Computed values

## V$_{3}$MnIr$_{4}$ (Cmmm, No. 65)
PET-OMat-S (machine-learned potential) results
formation energy: -0.5 eV per atom

## InGaTa$_{2}$O$_{8}$ (Cm, No. 8)
DFT-HSE06 results
lattice constant a: 12.93 Å
lattice constant b: 3.840 Å
lattice constant c: 6.773 Å
density: 6.987 g/cm³
mean distance to the nearest neighbour: 1.916 Å
β of the conventional cell: 107.5 °

## CdPt$_{4}$PdSb (P4/mmm, No. 123)
PET-MAD-S 1.6 (machine-learned potential) results
volume: 17 Å³ per atom

## CoAu$_{3}$Ni$_{3}$ (Imm2, No. 44)
EAM (force field) results
remark: without LO-TO splitting
highest zone-center phonon: 246 cm⁻¹

## H$_{3}$GaNF$_{3}$ (Aem2, No. 39), +0.75% biaxial strain in the (010) plane
DFT-r2SCAN results
volume: 9 Å³ per atom
observed: unstrained H3GaNF3 (Aem2): volume = 9.14 Å³/atom (diffraction)

## HfAu8 (I4/mmm)
DFT-r2SCAN results
density of states within about 0.2 eV of the Fermi level: 0.419 states/eV per atom

## MgZrPd$_{2}$ (Cmmm, No. 65)
RPA@r²SCAN results
energy relative to the P4/mmm order: 8.209 meV/atom

## FeTl$_{5}$Cd (Ama2, No. 40)
DFT-PBEsol results
volume: 25 Å³ per atom

## Pb2BiNbO6 (C2/m)
DFT-PBEsol results
electron effective mass: 0.44 electron masses

## Rb$_{2}$GeH$_{5}$F (I4mm, No. 107)
DFT-PBEsol results
hole mass (harmonic mean over directions): 1.095 m_e

## Cu$_{4}$Ag$_{2}$Al$_{9}$ (C2, No. 5)
WC results
density of states within about 0.4 eV of the Fermi level: 0.313 states/eV per atom

## CoAlGe (Pnma)
optPBE-vdW results
density of states within about 0.4 eV of the Fermi level: 0.530 states/eV per atom

## TaRuFeAl (F$\bar{4}$3m, No. 216)
DFT-HSE06 results
computed smallest direct gap: 1.341 eV
hole mass (harmonic mean over directions): 0.430 m_e
shear modulus (Hill average): 164.1 GPa
Young's modulus (Hill average): 404.1 GPa
elastic constant C11: 456.5 GPa
elastic constant C12: 147.5 GPa

## tungsten(IV) oxydichloride (C2/m, No. 12), at 1.5 GPa
r²SCAN+rVV10 results
density of states within about 0.2 eV of the Fermi level: 0.238 states/eV per atom

## MoCoGe (Pnma), at 6 GPa
optB88-vdW results
computed band gap: 0.0 eV

## CrCu$_{2}$ (I4/mmm, No. 139), on the lattice of CrAu2
DFT-r2SCAN results
magnetic moment: 0.0 μB per atom